Mg3Zn3SSe5 [#8], ε_biax = +1.5% in the (001) plane by HSE06@PBE → calculated band gap 2.5 eV
Ru2RhCo [#10] by MACE-MPA-0 (machine-learned potential) → volume 13 Å³/atom
In2PSb [#156], at 3 GPa by PET-MAD-S 1.6 (machine-learned potential) → lowest optical phonon at the zone centre (negative if imaginary) 39.20 cm⁻¹
GeBi3SbSe7 [P3m1] by rev-vdW-DF2 → lattice constant a 4.118 Å, lattice constant c 22.43 Å, density 6.929 g/cm³, mean distance to the nearest neighbour 2.875 Å
Ga2AlN3 [#156], P3m1 chemical order, 33% hetero-pairs by DFT-HSE06 → calculated band gap 3.8 eV [measured: Ga2AlN3 (alloy, P63mc): band gap 4.09 eV (film, photoluminescence peak)]
BiScSe2Te, 2D form by revTPSS → ionization potential 5.9 eV
Pb3C2Ge [Cm] by MACE-MPA-0 (machine-learned potential) → lowest optical phonon at the zone centre (negative if imaginary) 29.86 cm⁻¹
Ta2PAsO10 [#6], at 10 GPa by DFT-r2SCAN → volume 12 Å³/atom
BaSc2TiO6 [#155] by rigid-ion Morse (force field) (remark: without LO-TO splitting) → highest zone-center phonon 862 cm-1
ZrSnO4 [#5], ε_biax = +1% in the (001) plane by DFT-PBEsol → volume 26 Å³/atom
WSi2 [P4/mmm] by DFT-PBEsol → density of states within about 0.2 eV of the Fermi level 0.551 states/eV per atom
tetragonal perovskite rubidium tantalate by DFT (LDA) → volume 13 Å³/atom [measured: RbTaO3 (C2/m): volume 16.53 Å³/atom (diffraction)]